First-principles data

Calculations on rhombohedral IGZO (R3m, rhombohedral) (+1.6% biaxial strain in the (0001) plane) with r2SCAN+rVV10 yield an energy relative to the unstrained structure of 5.165 meV/atom and a mean in-plane stress σ_∥ (positive = tensile) of 4.327 GPa. Calculations on a 2D slab of tungsten disulfide with PBEsol yield a calculated bandgap of 1.9 eV. Calculations on Cd2Zn3Se4Te (Imm2) (-1.5% biaxial strain in the (001) plane) with revPBE (remark: doubtful) yield a m_h* (harmonic average over directions) of 0.603 m₀. With LDA, we obtain for orthorhombic lanthanum niobium oxide (La₃NbO₇) (Cmcm, orthorhombic) (+1.2% uniaxial strain along [100]) a calculated bandgap of 2.8 eV. Experiment gives unstrained La3NbO7 (phase not stated) a band gap of 3.9 eV (powder). Calculations on trigonal cadmium zinc sulfide (CdZn₂S₃) (P3m1, trigonal) (-3.6% uniaxial strain along [1-100], other dimensions held) with revPBE+D3(BJ) yield an average electron effective mass of 0.17 m₀. With PBE, we obtain for tetragonal titanium telluride (Ti₅Te₄) (I4/m, tetragonal) (at 2 GPa) a density of states N(E) averaged over approximately E_F ± 0.2 eV of 0.744 states/eV per atom. Calculations on In4P2AsSb (P-4m2) (-0.75% biaxial strain in the (001) plane) with PBE+D3(BJ) yield a mean atomic volume of 29 Å³ per atom. With PBEsol, we obtain for orthorhombic Mn-Co-Ni compound MnCoNi₂ (Pmmm, orthorhombic) (-1.2% uniaxial strain along [100]) a mean atomic volume of 11 Å³ per atom. Calculations on monoclinic sodium copper fluoride (Na₂CuF₄) (P2₁/c, monoclinic) with r²SCAN yield a lattice parameter a of 3.256 Å, a cell length b of 9.182 Å, a ρ_calc of 3.704 g cm⁻³, an average nearest-neighbor distance of 2.016 Å and an angle between the a and c axes of the conventional cell of 92.15 deg. As measured, Na2CuF4 (P21/c) has a = 3.267 Å (single crystal, single-crystal X-ray diffraction, on the paper's own axes). With PET-OMAD-S (machine-learned potential), we obtain for hexagonal hafnium tungsten nitride (HfWN₂) (P6̄m2, hexagonal) a bulk modulus B_0 of 291 GPa. With PBE, we obtain for perovskite potassium zinc fluoride (-2.25% uniaxial strain along [001]) a mean atomic volume of 14 Å³ per atom. Experimentally, unstrained KZnF3 (Pm-3m) has a volume of 13.29 Å³/atom (diffraction). With B3LYP, we obtain for monoclinic Sc₂SbFeO₆ (Cm, monoclinic) a net magnetic moment μ of 0.5 Bohr magnetons per atom. Calculations on cubic cesium manganese fluoride (Pm3̄m, cubic) (on the lattice of CsTiF3) with PBE yield a net magnetic moment μ of 1.0 Bohr magnetons per atom. Calculations on monoclinic iron cobalt nickel boride (Fe₂CoNiB₄) (Pm, monoclinic) (-0.5% biaxial strain in the (100) plane) with PBEsol yield a calculated bandgap of 0.0 eV. Calculations on orthorhombic lithium scandium iron fluoride (Li₂ScFeF₇) (Imma, orthorhombic) with PBE+U yield a lattice parameter a of 7.613 Å, a cell length b of 10.68 Å and a c of 7.125 Å. With LDA, we obtain for MoRu2Ir2Al4 (P3m1) (+1.5% uniaxial strain along [0001]) a density of states N(E) averaged over approximately E_F ± 0.2 eV of 0.714 states/eV per atom, an energy relative to the unstrained structure of 1.060 meV/atom and an axial stress under uniaxial loading (tensile positive) of 1.526 GPa. Calculations on GeSi2C2Sn (Imm2) with r2SCAN+rVV10 (remark: doubtful: it includes the strain energy of another functional's geometry) yield an E_f of 0.2 eV/atom. Calculations on tetragonal ordered Mg₀.₅Hg₀.₅I₂ (P4̄m2, tetragonal) (-0.75% biaxial strain in the (001) plane) with LDA yield a calculated bandgap of 1.6 eV. Calculations on Mg3GeO4 (Cmmm) with PBE yield a mean atomic volume of 11 Å³ per atom. With SevenNet-l3i5 (machine-learned potential), we obtain for orthorhombic calcium carbonate (Pnma, orthorhombic) a mean atomic volume of 13 Å³ per atom. Experimentally, CaCO3 (Pnma) has a volume of 11.35 Å³/atom (diffraction). Calculations on Bi3SbO7 (P-1) with HSE06@PBE yield a calculated lowest direct bandgap of 3.494 eV. As measured, it has a band gap of 2.71 eV (powder, UV-vis diffuse reflectance). With PBEsol, we obtain for trigonal In₂NAs (P3m1, trigonal) (-0.5% biaxial strain in the (0001) plane) a lattice parameter a of 3.846 Å, a c of 6.602 Å, a ρ_calc of 6.255 g cm⁻³, an average nearest-neighbor distance of 2.289 Å, a shortest In nearest-neighbour distance of 2.163 Å and a longest In–X distance (X = first-shell neighbor) of 2.287 Å. Calculations on monoclinic Mo-Fe-Al compound MoFeAl₆ (C2/m, monoclinic) (+2.4% biaxial strain in the (100) plane, other dimensions held) with PBEsol yield a density of states N(E) averaged over approximately E_F ± 0.2 eV of 0.556 states/eV per atom, an energy relative to the unstrained structure of 16.18 meV/atom and a mean in-plane stress σ_∥ (positive = tensile) of 7.337 GPa. With PBE, we obtain for trigonal aluminum indium nitride (Al₅InN₆) (P31m, trigonal) (-3% biaxial strain in the (0001) plane) an energy relative to the unstrained structure of 27.53 meV/atom and a mean in-plane stress σ_∥ (positive = tensile) of -13.52 GPa. With HSE06@PBE, we obtain for tetragonal indium gallium aluminum nitride (InGaAl₂N₄) (P4̄2m, tetragonal) (-1.6% uniaxial strain along [001]) a calculated bandgap of 3.2 eV. With r²SCAN, we obtain for hexagonal dicalcium stannide (P6₃/mmc, hexagonal) (on the lattice of Ca2Ge) a density of states N(E) averaged over approximately E_F ± 0.2 eV of 0.066 states/eV per atom. With optB88-vdW, we obtain for monoclinic SnPt₃SSe₇ (Pm, monoclinic) a density of states N(E) averaged over approximately E_F ± 0.4 eV of 0.211 states/eV per atom. With PBE, we obtain for a sheet of CrSe2 (+4% uniaxial strain in its plane, at right angles to a shortest lattice vector, other dimensions held) a workfunction of 5.6 eV. Calculations on tetragonal lithium nickel oxide (P4/mmm, tetragonal) (+0.75% biaxial strain in the (110) plane) with PBE yield a calculated bandgap of 0.0 eV. As measured, unstrained LiNiO2 (R-3m) has a band gap of 0.4 eV (powder). With SCAN, we obtain for B2 CoAl (Pm-3m) (on the lattice of CoFe) a net magnetic moment μ of 0.1 Bohr magnetons per atom. Calculations on monoclinic Si₆Ge₃CSn₂ (Cm, monoclinic) (-2.25% biaxial strain in the (001) plane) with r²SCAN yield a lattice parameter a of 16.62 Å, a cell length b of 3.810 Å, a c of 7.943 Å, a ρ_calc of 4.311 g cm⁻³, an average nearest-neighbor distance of 2.265 Å and a shortest Ge nearest-neighbour distance of 2.052 Å. With PBE+D3(BJ), we obtain for trigonal TiMoSe₃Te (P3m1, trigonal) a ρ_calc of 6.600 g cm⁻³, an average nearest-neighbor distance of 2.575 Å, a lattice parameter a of 3.418 Å, a c of 12.64 Å and a mean bond length between the Ti site and its 6 nearest neighbours of 2.552 Å.